Computed values

MoNbSe₄ (P6̄m2, #187) | DFT (LDA) (remark: doubtful: it includes the strain energy of another functional's geometry) | formation energy -0.80 eV/atom
Fe₃Mn₂Ni₇ (Fmmm, #69), -1% biaxial strain in the (001) plane | MACE-MPA-0 (machine-learned potential) | mean atomic volume 11.3 Å^3/atom
Ge₂SbScSe₅ (P3m1, #156) | DFT (LDA) | mean atomic volume 23.0 Å^3/atom
BaCd₂P₂ (P3̄m1, #164), +1.6% biaxial strain in the (0001) plane | DFT-PBE | lattice constant a 4.522 angstrom | lattice parameter c 7.523 angstrom | ρ 5.286 g/cm3 | average nearest-neighbor distance ⟨d_NN⟩ 2.836 angstrom | distance from barium to the closest atom in its first coordination shell 3.283 angstrom | maximum first-shell bond length around barium 3.283 angstrom [experiment: unstrained BaCd2P2 (P-3m1): a = 4.402 Å (powder, Guinier X-ray diffraction)]
Al₄SSe₂Te (P3m1, #156) | PBE+D3(BJ) | lowest Γ-point phonon frequency excluding acoustic modes (imaginary reported as negative) 22.45 cm^-1
zinc-blende InAs (F-43m), -3% biaxial strain in the (001) plane | revPBE+D3(BJ) (remark: doubtful: the smearing may have much effect on the result) | lowest Γ-point phonon frequency excluding acoustic modes (imaginary reported as negative) 222.0 cm^-1
GeKLi₃O₄ (P1̄, #2), -1.5% biaxial strain in the (001) plane, other dimensions held | DFT-PBEsol | E_strained − E_unstrained 3.162 meV per atom | ⟨σ_∥⟩ (tension positive) -2.571 GPa
zirconia (C2/m, #12) | DFT (r2SCAN) | electron effective mass m* 2.28 m_0
cobalt(II) selenide (Cmcm, #63), +2% biaxial strain in the (001) plane | DFT-PBE | lattice constant a 3.699 angstrom | length of lattice vector b 6.399 angstrom | lattice parameter c 5.153 angstrom | ρ 7.510 g/cm3 | average nearest-neighbor distance ⟨d_NN⟩ 2.489 angstrom | distance from selenium to the closest atom in its first coordination shell 2.489 angstrom [experiment: unstrained CoSe (P63/mmc): density 7.65 g/cm³ (288 to 298 K)]
Mo₃TaTi₂ (Cmmm, #65), -1% biaxial strain in the (001) plane | DFT-PBEsol | mean atomic volume 15.6 Å^3/atom
Ga2BiBr (R3m) | PBE0@PBE | calculated band gap 1.59 eV
BiNi₂O₁₀Sr₅ (I4/mmm, #139) | DFT (r2SCAN) | largest atomic spin magnetic moment 0.880 μB